Simulation summary

| Crystal | Space group | System | Functional | Remark | Result | experiment |
|---|---|---|---|---|---|---|
| LuGaSn | Imma, no. 74 | pressurized to 4.5 GPa | r²SCAN | - | density of states within about 0.2 eV of the Fermi level 0.395 states/eV per atom | - |
| ZrTaTi2Si4 | Pmm2, no. 25 | - | GGA-PBEsol | - | volume 15.5 Å³/atom | - |
| ZrNbTi2Si4 | Pmmm, no. 47 | - | GGA-PBEsol | - | volume 15.3 Å³/atom | - |
| BeZnSe2 | P3m1 | - | PET-OMat-S (machine-learned potential) | without LO-TO splitting | top optical phonon 496 cm-1 | - |
| Ni | Fm-3m, no. 225 | - | r²SCAN | - | volume 10.5 Å³/atom | volume 10.94 Å³/atom (293 K, diffraction) |
| Ba2CaB2O6 | C2/m, no. 12 | (001) plane strained biaxially by -3%, remaining dimensions unchanged | HSEsol | - | calculated smallest direct gap 5.769 eV | - |
| ordered GaP0.5As0.5 | Cm, no. 8 | with the lattice vectors of In2PAs | HSEsol | doubtful: the step to a band edge, which was taken from another method's bands, may not hold here | calculated band gap 0.00 eV | unstrained GaP0.5As0.5 (alloy, F-43m): band gap 2.0 eV (300 K) |
| AlB3N4 | Pmm2, no. 25 | - | rev-vdW-DF2 | - | volume 10.4 Å³/atom | - |
| ordered Ge1.5Si1.5N4 | C2, no. 5 | ε_[001] = +1.2%, uniaxial | LDA | - | longest distance from Si to its first shell of neighbours 1.754 Å; mean transverse strain -0.445 % | - |
| ordered In0.5Ga0.5As | P-4m2, no. 115 | with the lattice vectors of InGaSb2 | r²SCAN | - | shear modulus (Hill average) 24.62 GPa; Young's modulus (Hill average) 49.50 GPa; elastic constant C11 50.35 GPa; elastic constant C12 -3.82 GPa; elastic constant C13 2.56 GPa; elastic constant C33 46.82 GPa | - |
| Cs2AgInI6 | Fm-3m | - | r²SCAN | - | volume 42.2 Å³/atom | - |
| SrPbRu2O6 | Amm2, no. 38 | under biaxial strain of +0.8% in the (001) plane | GGA-PBEsol | - | longest distance from Ru to its first shell of neighbours 2.048 Å; strain normal to the (001) plane -0.853 % | - |
| MnSn2 | I4/mcm, no. 140 | under biaxial strain of -2.25% in the (100) plane | GGA-PBE | - | calculated band gap 0.00 eV | - |
| CdBeV4O8 | F-43m, no. 216 | - | LDA | - | volume 9.4 Å³/atom | - |
| CrTaO4 | Cmmm, no. 65 | under biaxial strain of -3% in the (001) plane | r²SCAN | - | calculated band gap 0.69 eV | unstrained CrTaO4 (alloy, P42/mnm): band gap 2.82 eV (UV-vis diffuse reflectance) |
| cubic perovskite PbSnO3 | - | - | optB88-vdW | - | Poisson's ratio (Hill average) 0.251; longitudinal speed of sound in a polycrystal 5.279 km/s; transverse speed of sound in a polycrystal 3.046 km/s; elastic Debye temperature 415.3 K | - |
| CoRu3Ni2Si3 | I-4m2, no. 119 | - | r²SCAN | - | net moment 0.45 μB/atom | - |
| Mg2ZnSSe2 | I-4m2 | - | GGA-PBE | - | volume 24.5 Å³/atom | - |
| HfSi2Ge3 | Cm, no. 8 | - | GGA-PBE | - | lowest optical phonon at the zone centre (negative if imaginary) -82.66 cm⁻¹ | - |
| Se | Pm-3m, no. 221 | under biaxial strain of +2.4% in the (001) plane | r²SCAN+D3(BJ) | - | density of states within about 0.2 eV of the Fermi level 0.491 states/eV per atom; mean in-plane stress, positive in tension 3.486 GPa | - |
| Ba2ScTaO6 | P4/mmm, no. 123 | under biaxial strain of -2.4% in the (001) plane | GGA-PBEsol | doubtful | mean electronic relative permittivity 5.116; long-wavelength refractive index (mean over directions) 2.262 | - |
| MgPdZn2 | Fm-3m, no. 225 | - | GGA-PBE | - | density of states within about 0.2 eV of the Fermi level 0.278 states/eV per atom; mean Fermi velocity 11.81 10⁵ m/s | - |
| Nb2CoCuSn2 | P3m1 | +4.5% uniaxial strain along [1-100], other dimensions held | PET-OMat-S (machine-learned potential) | - | energy relative to the unstrained cell 20.47 meV/atom; uniaxial stress, positive in tension 7.887 GPa | - |
| Cs2SiCl3I3 | R3m | - | HSE06@PBE | - | calculated band gap 1.93 eV | - |